1. SrGd2HfO6 in Cmc21: r2SCAN shear modulus 48 GPa, Young's modulus of elasticity 127 GPa
2. Al₃Ir₄KGe in P4/nmm: r2SCAN+rVV10 shear modulus 45 GPa, Young's modulus of elasticity 108 GPa
3. SnCdRh in Fddd: r2SCAN shear modulus 35 GPa, Young's modulus of elasticity 95 GPa
4. NbSi₂ in Fddd: r2SCAN shear modulus 139 GPa, Young's modulus of elasticity 333 GPa; vs experimental value: NbSi2 (P6222): shear modulus 153.2 GPa (single crystal, resonant ultrasound spectroscopy), Young's modulus 362.8 GPa
5. NaLiLa7Co4Zn4B4 in I4mm: r2SCAN+rVV10 shear modulus 31 GPa, Young's modulus of elasticity 76 GPa
6. CsLiGa2Te2Se2 in P2: r2SCAN+rVV10 shear modulus 12 GPa, Young's modulus of elasticity 30 GPa
7. La₁₅Cu₁₆O₄₈B in Cm: r2SCAN+U shear modulus 66 GPa, Young's modulus of elasticity 173 GPa
8. ZnCo₂Ge in Fm-3m: r2SCAN shear modulus 85 GPa, Young's modulus of elasticity 221 GPa